[revPBE+D3(BJ)] beta-Ga2O3(100), 6.0 Å thick: valence band maximum below the vacuum level = 7.03 eV
[DFT-PBE] WSTe, neutral Vac_S center in a sheet, 36 atoms per supercell (remark: doubtful): valence band maximum below the vacuum level = 4.12 eV
[DFT-PBEsol] NaBiS2(11-20) (R-3m, #166), 6.0 Å thick: valence band maximum below the vacuum level = 4.50 eV
[DFT-r2SCAN] Al2O3(11-20) (R3m, #160), 7.5 Å thick: valence band maximum below the vacuum level = 6.95 eV
[PBE+D3(BJ)] β-Sn3N4(0001) (P6_3/m, #176), 3.4 Å thick: valence band maximum below the vacuum level = 6.07 eV; vs measured: Sn3N4 (Fd-3m): ionisation energy 5.9 eV (film)
[HSEsol] GaAlAsSb(11-20) (P3m1, #156), 8.4 Å thick: valence band maximum below the vacuum level = 5.45 eV
[DFT-r2SCAN] Cs2Se(001) (Pnma, #62), 16.0 Å thick: valence band maximum below the vacuum level = 2.88 eV
[PBE0] ScGa2Al3N6(010) (C2/m, #12), 8.9 Å thick: valence band maximum below the vacuum level = 5.94 eV